Simulation summary

Calculations on a Cd dopant on an Y site in delafossite CuYO2 (R-3m) (1 of 7 replaced) with DFT (PBEsol) yield a calculated widest gap in the density of states around EF of 2.414 eV and a calculated E_LUMO − E_HOMO of 0.000 eV. Measurements on undoped CuYO2 (phase not stated) find an optical gap of 3.5 eV. Calculations on a neutral As-on-P antisite defect (next to 4 In) in Al3In5P3As5 (Pm) (cell size N_atoms = 32) with HSE12s yield a calculated widest gap in the density of states around EF of 1.531 eV and a calculated E_LUMO − E_HOMO of 1.531 eV. Calculations on As substituting for S (3-fold site) in LaCuS2 (P21/c) (1 in 16) with HSE06 hybrid DFT yield a calculated widest gap in the density of states around EF of 1.073 eV, a calculated E_LUMO − E_HOMO of 0.652 eV, a total spin moment per cell of 1 Bohr magnetons and a maximum atom-resolved spin moment of 0.287 Bohr magnetons. Calculations on PbLiBr3 (P21/m) with DD-r2SCANH yield a calculated widest gap in the density of states around EF of 5.114 eV and a calculated E_LUMO − E_HOMO of 5.114 eV. Calculations on a neutral P-site vacancy (4-fold site) in Cd4CsP3 (P4/mmm) (cell size N_atoms = 32) with HSE06 hybrid DFT (remark: doubtful) yield a calculated widest gap in the density of states around EF of 0.428 eV and a total spin moment per cell of 1 Bohr magnetons. Calculations on GaIn7P6As2 (Pm) with AM05 yield a calculated widest gap in the density of states around EF of 0.457 eV and a calculated E_LUMO − E_HOMO of 0.457 eV. With rVV10, we obtain for TaInOBr4 (P1) (remark: doubtful: it relaxed to a cell whose proportions differ from the given one's by over 8%) a calculated widest gap in the density of states around EF of 0.877 eV and a calculated E_LUMO − E_HOMO of 0.877 eV. Calculations on a neutral O-site vacancy (next to 3 Li and 3 Ta) in Li3TaO4 (lithium orthotantalate) (I-43m) (cell size N_atoms = 32) with evGW0@PBEsol (remark: doubtful) yield a calculated widest gap in the density of states around EF of 3.597 eV. When undoped Li3TaO4 (alloy, Fm-3m) is measured, the band gap is 4.65 eV. With r2SCAN+rVV10, we obtain for a N dopant on an O site (site 1 of 3) in V2TiBaO8 (C2/m) (1 of 32 replaced) a calculated widest gap in the density of states around EF of 1.037 eV and a calculated E_LUMO − E_HOMO of 1.037 eV. With HSE06 hybrid DFT, we obtain for Se substituting for C (5-fold site) in rhombohedral Al4C3 (R-3m) (1 in 27) a calculated widest gap in the density of states around EF of 2.188 eV and a calculated E_LUMO − E_HOMO of 0.000 eV. When undoped Al4C3 (R-3m) is measured, the band gap is 3.0 eV (approximate value). Calculations on S substituting for Se (next to 4 La and 1 Se) in LaSe2 (C2/m) (1 in 16) with PBEsol0 yield a calculated widest gap in the density of states around EF of 2.621 eV and a calculated E_LUMO − E_HOMO of 2.621 eV. Experimentally, LaSe2 (P21/c) has a band gap of 1.06 eV (film, optical transmission). With sX-LDA, we obtain for a Br dopant on a Cl site in RhLiCs2Cl6 (P-3m1) (1 of 18 replaced) a calculated widest gap in the density of states around EF of 3.493 eV and a calculated E_LUMO − E_HOMO of 3.493 eV. Calculations on a neutral interstitial H atom in SnSrP2O8 (P-3) (cell size N_atoms = 36) with evGW@r2SCAN yield a calculated widest gap in the density of states around EF of 3.196 eV and a calculated E_LUMO − E_HOMO of 3.050 eV. Measurements on undoped SnSrP2O8 (phase not stated) find an optical gap of 3.76 eV (UV absorption edge, UV-Vis absorption). Calculations on monoclinic CaGe2O5 with HSE06 hybrid DFT yield a calculated widest gap in the density of states around EF of 4.608 eV and a calculated E_LUMO − E_HOMO of 4.608 eV. With HSE06 hybrid DFT, we obtain for a S dopant on an As site (site 2 of 5) in Al3Ga3PAs5 (P1) (1 of 10 replaced) a calculated widest gap in the density of states around EF of 1.636 eV and a calculated E_LUMO − E_HOMO of 0.000 eV. With CAM-B3LYP, we obtain for a P dopant on an O site (next to 3 Li and 3 Nb) in cation-ordered rock salt lithium orthoniobate (1 of 16 replaced) (remark: doubtful) a calculated widest gap in the density of states around EF of 4.407 eV. With DFT-LDA, we obtain for a N dopant on a C site (3-fold site) in ZnC4H4O4 (C2) (1 of 16 replaced) (remark: doubtful) a calculated widest gap in the density of states around EF of 2.656 eV. With DD-RSH-CAM, we obtain for a neutral Ba-site vacancy in BaP2O4H4 (Ccce) (cell size N_atoms = 44) a calculated widest gap in the density of states around EF of 7.181 eV and a calculated E_LUMO − E_HOMO of 0.939 eV. With HISS+SOC, we obtain for Bi3LuO6 (R-3) a calculated widest gap in the density of states around EF of 3.946 eV and a calculated E_LUMO − E_HOMO of 3.946 eV. Calculations on a Pb dopant on a Si site (site 3 of 5) in Sn3Ge4Si5 (Pm) (1 of 10 replaced) with r2SCANh yield a calculated widest gap in the density of states around EF of 0.516 eV and a calculated E_LUMO − E_HOMO of 0.516 eV. Calculations on Pb4S2SeTe (Pm) with HSE06 hybrid DFT yield a calculated widest gap in the density of states around EF of 0.682 eV and a calculated E_LUMO − E_HOMO of 0.682 eV. Calculations on CsRbNa2S2 (P4mm) with HSE06 hybrid DFT yield a calculated widest gap in the density of states around EF of 3.342 eV and a calculated E_LUMO − E_HOMO of 3.342 eV. With HSE06+D3(BJ), we obtain for a Se dopant on a P site (site 1 of 4) in o-silicon diphosphide (Pnma) (1 of 32 replaced) a calculated widest gap in the density of states around EF of 1.615 eV and a calculated E_LUMO − E_HOMO of 0.000 eV. Experiment gives undoped SiP2 (Pnma) an optical gap of 2.06 eV (5.5 K, A-exciton photoluminescence). Calculations on In substituting for Ge (site 2 of 5) in SnGe5Se3Te3 (Cm) (6.67% In) with SCAN+rVV10 yield a calculated widest gap in the density of states around EF of 0.230 eV and a calculated E_LUMO − E_HOMO of 0.000 eV. With TM, we obtain for KTe (P-62m) a calculated widest gap in the density of states around EF of 0.462 eV and a calculated E_LUMO − E_HOMO of 0.462 eV. Calculations on a neutral Bi vacancy in demicheleite-(Cl) (BiSCl) (Pnma) (24-atom cell) with HSE06@PBE yield a calculated widest gap in the density of states around EF of 1.115 eV, a calculated E_LUMO − E_HOMO of 0.636 eV, a total spin moment per cell of 1 Bohr magnetons and a maximum atom-resolved spin moment of 0.134 Bohr magnetons. In experiments on undoped BiSCl (Pnma), the band gap is 1.9 eV (powder). With r2SCAN meta-GGA, we obtain for S substituting for P (4-fold site) in RbZn4P3 (R-3m) (1 in 12) a calculated widest gap in the density of states around EF of 0.681 eV and a calculated E_LUMO − E_HOMO of 0.000 eV. With DFT-LDA, we obtain for a Ru dopant on a Ti site in layered perovskite strontium orthotitanate (1 of 5 replaced) a calculated widest gap in the density of states around EF of 1.185 eV and a calculated E_LUMO − E_HOMO of 0.000 eV. In the lab, undoped Sr2TiO4 (I4/mmm) shows a band gap of 3.25 eV (powder, photoelectrochemical photocurrent spectrum). With DFT (PBEsol), we obtain for a neutral Te-site vacancy (site 2 of 6) in Zn3Cd2MgTe6 (Pm) (cell size N_atoms = 24) a calculated widest gap in the density of states around EF of 0.349 eV and a calculated E_LUMO − E_HOMO of 0.349 eV. With sX-LDA, we obtain for a neutral As-on-P antisite defect (next to 3 Al and 1 In) in Al2InP2As (Cm) (cell size N_atoms = 36) a calculated widest gap in the density of states around EF of 1.820 eV and a calculated E_LUMO − E_HOMO of 1.820 eV. Calculations on Si substituting for In in Y2ScInN4 (R3m) (1 in 4) with DFT (PBEsol) yield a calculated widest gap in the density of states around EF of 0.634 eV and a calculated E_LUMO − E_HOMO of 0.000 eV. Calculations on Ga substituting for Al (next to 3 P and 1 Si) in AlSiP (P3m1) (1 in 18) with r2SCAN+D4 yield a calculated widest gap in the density of states around EF of 1.278 eV and a calculated E_LUMO − E_HOMO of 1.278 eV.